At the r2SCAN meta-GGA level, MnFeNi4Ga2 in P4/mmm shows a V/N of 12 Å³ per atom. According to PET-OMAD-S+D3(BJ) (machine-learned potential), a freestanding sheet of SSb2Se2 has a heat of formation of -0.2 eV per atom. At the DFT (PBEsol) level, HfSnTe4 in P3m1 (SL with (m, n) = (2, 2)) shows a computed energy gap of 0.0 eV. At the r2SCAN+D3(BJ) level, Au2BaSi2Sr in P-6m2 (SL with (m, n) = (1, 1)) (remark: doubtful: it includes the strain energy of another functional's geometry) shows a heat of formation of -0.7 eV per atom. At the RPA@r2SCAN level, cubic perovskite YAlO3 in Pm-3m shows a heat of formation of -3.6 eV per atom. When YAlO3 (perovskite, Pnma) is measured, the formation enthalpy is -1813.4 kJ/mol (298 K). At the DFT (PBEsol) level, Br4Li2Mn in Cmmm shows a net spin moment of 0.7 μB/atom. At the PET-OMat-S (machine-learned potential) level, AgBi2Cu2In in P-4m2 shows a heat of formation of 0.1 eV per atom. At the DFT-LDA level, NbSeS in P3m1 (2 + 2 superlattice) shows a density of states N(E) averaged over approximately E_F ± 0.4 eV of 0.546 states/eV per atom. At the AM05 level, CaInMg2O in P4/mmm (remark: doubtful: it includes the strain energy of another functional's geometry) shows a heat of formation of -1.1 eV per atom. At the SevenNet-0 (machine-learned potential) level, Pd5Ru in Cmmm shows a bulk modulus B of 184 GPa. According to r2SCAN meta-GGA, Cl6CuInKRb in F-43m (SL with (m, n) = (1, 1)) has a V/N of 25 Å³ per atom. At the SevenNet-0 (machine-learned potential) level, NiY in P6_3/mmc shows a V/N of 21 Å³ per atom. Experimentally, NiY (Pnma) has a volume of 20.34 Å³/atom (diffraction). According to DFT (PBEsol), Fe2MoPt4W in P4/mmm (SL with (m, n) = (2, 2)) has a density of states N(E) averaged over approximately E_F ± 0.4 eV of 0.742 states/eV per atom, a spin polarisation near the Fermi level of -27.72 %, a largest atomic spin magnetic moment of 2.904 Bohr magnetons and a local orbital moment on the most magnetic species of 0.072 Bohr magnetons. According to MACE-MPA-0 (machine-learned potential), HfRuSi in P-6m2 has a heat of formation of -0.7 eV per atom. At the SevenNet-l3i5 (machine-learned potential) level, NiRhSb2Sr in P4/nmm shows a V/N of 22 Å³ per atom. According to DFT (PBEsol), Ir5Mn2Rh5 in Pmmm (SL with (m, n) = (1, 1)) has a net spin moment of 0.3 μB/atom. At the HSE06 hybrid DFT level, AuPdPtZn in P4/mmm (SL with (m, n) = (2, 2)) shows a density of states N(E) averaged over approximately E_F ± 0.4 eV of 0.397 states/eV per atom. According to r2SCAN meta-GGA, ordered Mg0.5Cd0.5Te in Pmmn (SL with (m, n) = (4, 4)) has an average nearest-neighbor distance around Mg (CN = 6) of 2.987 angstrom. At the HSE06 hybrid DFT level, AlFe2GaHf2Ir2 in P-4m2 (SL with (m, n) = (1, 1)) shows a crystal density of 13.64 g/cc, a mean nearest-neighbour distance of 2.653 angstrom, a lattice parameter along the a axis of 4.339 angstrom, a length of lattice vector c of 6.143 angstrom, an average nearest-neighbor distance around Ga (CN = 8) of 2.666 angstrom and an average nearest-neighbor distance around Al (CN = 8) of 2.651 angstrom. According to r2SCAN meta-GGA, Cr3Ge in P6_3/mmc has a density of states N(E) averaged over approximately E_F ± 0.4 eV of 0.892 states/eV per atom. According to TASK, Co2FeNi2 in P4/m (SL with (m, n) = (1, 1)) has a density of states N(E) averaged over approximately E_F ± 0.4 eV of 0.804 states/eV per atom, a spin polarisation near the Fermi level of -69.53 % and a largest atomic spin magnetic moment of 3.106 Bohr magnetons. According to HSE06 hybrid DFT, ClIO4Sb2Sn2 in Amm2 has a V/N of 21 Å³ per atom. At the WC level, L21 Co2MnSn shows a computed energy gap of 0.0 eV. According to r2SCAN meta-GGA, Au3GaSe2Te2 in Cm (SL with (m, n) = (2, 2)) has a crystal density of 8.153 g/cc, a mean nearest-neighbour distance of 2.538 angstrom, a lattice parameter along the a axis of 12.14 angstrom, a b-axis length of 8.481 angstrom, a length of lattice vector c of 8.494 angstrom and an angle β between the conventional lattice vectors a and c of 90.10 °. According to SevenNet-0 (machine-learned potential), Nb6TlIn in P-4m2 (2 + 2 superlattice) has a bulk modulus B of 155 GPa. At the DFT (PBEsol) level, SrCdBiH in P4/nmm shows a V/N of 23 Å³ per atom. According to DFT (PBEsol), ordered Cr2Al0.5Ga0.5 in P4/mmm (SL with (m, n) = (1, 1)) (remark: doubtful) has a bulk modulus B of 184 GPa. According to AM05, rock-salt OSr has a V/N of 17 Å³ per atom. Measurements on it find a volume of 17.19 Å³/atom (298 K, diffraction). According to HISS, GeMo2NbSiZr in Pm (SL with (m, n) = (1, 1)) has a computed energy gap of 0.0 eV. According to AM05, CuGeLaZn2 in Imm2 has a density of states N(E) averaged over approximately E_F ± 0.4 eV of 0.386 states/eV per atom. According to r2SCAN meta-GGA, Mo3Sn2V3 in R32 (SL with (m, n) = (1, 1)) has a heat of formation of -0.1 eV per atom. At the optB86b-vdW level, CaSi4U in Pmma (SL with (m, n) = (2, 2)) (remark: not the ground state) shows a computed energy gap of 0.0 eV.